Sr<sub>2</sub>TaTiO<sub>6</sub> (#225) | PBE | V/N 12.9 Å3/atom
Rb<sub>2</sub>Cr<sub>2</sub>Ni<sub>2</sub>O<sub>7</sub> (#162) | PBE+U | V/N 13.1 Å3/atom
wurtzite indium nitride, (0001) biaxial strain, ε = +1% | PBE+D3 | V/N 16.2 Å3/atom [measured: unstrained InN (P63mc): volume 15.39 Å³/atom (diffraction)]
TiCoIrAl (#47), (010) biaxial strain, ε = +1% | PBE | V/N 13.7 Å3/atom
KO<sub>3</sub>Br (#160) | PET-OMAD-S (machine-learned potential) | V/N 16.8 Å3/atom [measured: volume 16.95 Å³/atom (diffraction)]
ordered Si<sub>0.5</sub>Ge<sub>0.5</sub> (#40), +0.8% [100] uniaxial strain | GFN1-xTB (tight binding) | V/N 23.2 Å3/atom
iron oxyfluoride (#31), (001) biaxial strain, ε = -1.2% | PBEsol | V/N 10.6 Å3/atom
ordered Hf<sub>0.5</sub>Ti<sub>0.5</sub>O<sub>2</sub> (#119) | PBE | V/N 12.8 Å3/atom
SnGe<sub>2</sub>SeTe<sub>2</sub> (#156), (0001) biaxial strain, ε = +0.75% | PET-OMAD-S (machine-learned potential) | V/N 26.4 Å3/atom
GeSi2N4 (Pm), at 10 GPa | GFN1-xTB (tight binding) | V/N 11.1 Å3/atom
CaCoV2O7 (P21) | PBE+U | V/N 13.8 Å3/atom [measured: CaCoV2O7 (P21/c): volume 12.32 Å³/atom (diffraction)]
Co<sub>2</sub>SO<sub>6</sub> (#136) | PBE+U | V/N 9.1 Å3/atom
ordered Cd<sub>0.5</sub>Hg<sub>0.5</sub>Te (#156) | TPSS | V/N 36.4 Å3/atom
rhodium (#194) | r2SCAN | V/N 13.8 Å3/atom [measured: Rh (Fm-3m): volume 13.75 Å³/atom (diffraction)]
BiNbO4 (P-1) | PBEsol | V/N 13.5 Å3/atom [measured: volume 13.55 Å³/atom (diffraction)]
wurtzite copper(I) iodide (#186) | PBE | V/N 28.4 Å3/atom [measured: volume 28.51 Å³/atom (diffraction)]
SnSi2O6 (C222), at 12 GPa | rigid-ion Morse (force field) | V/N 11.2 Å3/atom
MgAg<sub>2</sub>Al (#225) | PET-OMAD-S (machine-learned potential) | V/N 16.6 Å3/atom
Mg3ZnO4 (Cmmm), +0.5% uniaxial strain along [100] | PBE | V/N 9.8 Å3/atom
Ge2SiC (R3m), at 3 GPa | GFN1-xTB (tight binding) | V/N 17.0 Å3/atom
Mg<sub>2</sub>Cd<sub>2</sub>ZnHgTe<sub>6</sub> (#1), C2 atomic arrangement with 50% mixed pairs | PET-OMAD-S (machine-learned potential) | V/N 32.9 Å3/atom
Ta<sub>6</sub>NbC<sub>7</sub> (#166), (0001) biaxial strain, ε = +2% | PBEsol | V/N 11.3 Å3/atom
IrCo<sub>3</sub>GeSi<sub>3</sub> (#146), at 3 GPa | PBEsol | V/N 11.5 Å3/atom
ordered ZnS<sub>0.5</sub>Se<sub>0.5</sub> (#156) | PET-OMAD-S (machine-learned potential) | V/N 20.8 Å3/atom
Sr2RuSnO6 (P4/mmm), at 4 GPa | PBE (remark: not the ground state) | V/N 12.9 Å3/atom
Ti3CN2 (P-3m1), +1.5% biaxial strain in the (11-20) plane | GFN1-xTB (tight binding) | V/N 9.6 Å3/atom
cubic lutetium dihydride, (001) biaxial strain, ε = -2% | PBEsol+D3(BJ) | V/N 9.6 Å3/atom [measured: unstrained LuH2 (Fm-3m): volume 10.62 Å³/atom (diffraction)]
1T-platinum diselenide (#164) | LDA | V/N 19.2 Å3/atom [measured: volume 20.18 Å³/atom (diffraction)]
ordered Hf<sub>0.4</sub>Ti<sub>0.6</sub>N (#166), (0001) biaxial strain, ε = +1% | PET-MAD-S 1.6 (machine-learned potential) | V/N 10.5 Å3/atom
CuAu-type NiPt, (100)-layered antiferromagnetic order | RPBE (remark: doubtful: the cell isn't fully relaxed) | V/N 13.6 Å3/atom
2H-WSSe, at 1 GPa | rev-vdW-DF2 | V/N 18.8 Å3/atom
NaSb (P21/c) | r2SCAN | V/N 29.8 Å3/atom [measured: volume 29.80 Å³/atom (diffraction)]